DFT results

MgSnO3 in I4/mcm / rigid-ion Morse (force field) / mean atomic volume 11.9 A^3/atom
lanthanum yttrium aluminum oxide La3YAl4O12 in Im-3m / DFT (PBEsol) / mean atomic volume 10.6 A^3/atom
AlBN2 in P3m1, ε_biax = -3% in the (0001) plane / DFT (PBEsol) / mean atomic volume 7.8 A^3/atom
TiB12C2 in R-3m / DFT (PBEsol) / mean atomic volume 7.6 A^3/atom
ordered Ba0.5Sr0.5ZrO3 in Fm-3m, ε_biax = -2.4% in the (001) plane / PET-OMAD-S+D3(BJ) (machine-learned potential) / mean atomic volume 13.6 A^3/atom
ordered ZnSe0.5S0.25Te0.25 in Pm, ε_biax = +0.75% in the (010) plane / Stillinger-Weber (force field) / mean atomic volume 23.8 A^3/atom
Fe3PtCo intermetallic in P4mm / MACE-MPA-0 (machine-learned potential) / mean atomic volume 12.7 A^3/atom
hafnium monosilicide in Cmmm / WC / mean atomic volume 17.2 A^3/atom [experiment: HfSi (Pnma): volume 16.97 Å³/atom (diffraction)]
MgZnSi2O6 in R3 / SevenNet-0 (machine-learned potential) / mean atomic volume 9.2 A^3/atom
Hg6S5Se in P3m1 / SevenNet-0 (machine-learned potential) / mean atomic volume 27.7 A^3/atom
Ti3CN2 in P2_1/m, ε_biax = -1% in the (001) plane / DFT (PBE) / mean atomic volume 9.6 A^3/atom
Cs3RbF4 in Cmmm, +1.5% uniaxial strain along [100] / PET-MAD-S 1.6 (machine-learned potential) / mean atomic volume 26.1 A^3/atom